crystal  space group  case  theory  remark  result  experiment
In5Sn  R32  -  LDA  -  softest optical mode frequency at q = 0 (negative if unstable) 24.22 cm⁻¹  -
hexagonal Zr3TaC4  P-6m2  -  LDA  -  softest optical mode frequency at q = 0 (negative if unstable) 137.0 cm⁻¹  -
monoclinic Ti5CN4  C2/m  -  PET-OMat-S (machine-learned potential)  -  softest optical mode frequency at q = 0 (negative if unstable) 186.6 cm⁻¹  -
rhombohedral BeSnSe2  R-3m  -  GGA-PBEsol  -  softest optical mode frequency at q = 0 (negative if unstable) -103.0 cm⁻¹  -
hexagonal B2NP  P-6m2  -  SevenNet-l3i5+D3(BJ) (machine-learned potential)  doubtful: it relaxed to a cell whose proportions differ from the given one's by over 8%  softest optical mode frequency at q = 0 (negative if unstable) -358.8 cm⁻¹  -
YGaSb2  C2221  -  PET-OMat-S (machine-learned potential)  -  softest optical mode frequency at q = 0 (negative if unstable) 35.44 cm⁻¹  -
tetragonal MgPd2Ti  P4/mmm  -  GGA-PBEsol  -  softest optical mode frequency at q = 0 (negative if unstable) 95.44 cm⁻¹  -
trigonal Zn2MgO3  P3m1  (0001) biaxial strain, ε = -0.75%  GGA-PBE  -  softest optical mode frequency at q = 0 (negative if unstable) 82.18 cm⁻¹  -
HgCd2S2Se  P3m1  -  Stillinger-Weber (force field)  -  softest optical mode frequency at q = 0 (negative if unstable) 57.68 cm⁻¹  -
orthorhombic ordered Ba0.5Sr0.5ZrO3  Pmm2  -  GGA-PBEsol  -  softest optical mode frequency at q = 0 (negative if unstable) 45.54 cm⁻¹; ⟨ε∞⟩ 4.776; long-wavelength refractive index n∞ averaged over polarisation directions 2.186  -
tetragonal ordered Sc0.5In0.5N  I41/amd  -  PET-MAD-S 1.6+D3(BJ) (machine-learned potential)  -  softest optical mode frequency at q = 0 (negative if unstable) 152.1 cm⁻¹  -
tetragonal Ti2Pb3O7  I4/mmm  -  MACE-MPA-0 (machine-learned potential)  -  softest optical mode frequency at q = 0 (negative if unstable) -138.9 cm⁻¹  -
AuBr  P42/ncm  +1% uniaxial strain along [100]  PBE+D3(BJ)  -  softest optical mode frequency at q = 0 (negative if unstable) 21.34 cm⁻¹; ⟨ε∞⟩ 6.282; long-wavelength refractive index n∞ averaged over polarisation directions 2.506  -
tetragonal HfNiBaO4  I4mm  -  PET-OMat-S (machine-learned potential)  -  softest optical mode frequency at q = 0 (negative if unstable) -36.49 cm⁻¹  -
rhombohedral LaSr  R-3m  -  PET-MAD-S 1.6 (machine-learned potential)  -  softest optical mode frequency at q = 0 (negative if unstable) 50.74 cm⁻¹  -
MgZn  P-6m2  -  PBE+D4  -  softest optical mode frequency at q = 0 (negative if unstable) 134.2 cm⁻¹  -
InTlS2-II  R-3m  +2.25% shear deformation between [0001] and [11-20]  GGA-PBEsol  -  softest optical mode frequency at q = 0 (negative if unstable) 41.81 cm⁻¹  -
monoclinic Al3Cu  C2/m  -  EAM (force field)  -  softest optical mode frequency at q = 0 (negative if unstable) 153.4 cm⁻¹  -
Ta2S5  Pmmn  -  GGA-PBE  doubtful: it relaxed to a cell whose proportions differ from the given one's by over 8%  softest optical mode frequency at q = 0 (negative if unstable) 26.19 cm⁻¹  -
CsCl-type CsI  Pm-3m  -3.6% biaxial strain in the (110) plane  GGA-PBE  -  softest optical mode frequency at q = 0 (negative if unstable) 42.25 cm⁻¹; ⟨ε∞⟩ 3.296; long-wavelength refractive index n∞ averaged over polarisation directions 1.815  unstrained CsI (Pm-3m): electronic permittivity = 3 (table mostly at 300 K), refractive index = 1.7876 (at 589.3 nm)
hexagonal InS  P-6m2  -  r2SCAN+rVV10  -  softest optical mode frequency at q = 0 (negative if unstable) 23.11 cm⁻¹  -
tetragonal LuLaMgO4  I4mm  -  SevenNet-0 (machine-learned potential)  -  softest optical mode frequency at q = 0 (negative if unstable) -139.8 cm⁻¹  -
hexagonal ordered Ge0.5Sn0.5O2  P63mc  at the lattice parameters of GeTiO4  GGA-PBEsol  -  softest optical mode frequency at q = 0 (negative if unstable) -221.8 cm⁻¹; ⟨ε∞⟩ 2.365; long-wavelength refractive index n∞ averaged over polarisation directions 1.538; optical birefringence (extraordinary minus ordinary) -0.001  -
rhombohedral CoCO3  R-3c  -  GGA-PBE  -  softest optical mode frequency at q = 0 (negative if unstable) 161.4 cm⁻¹  -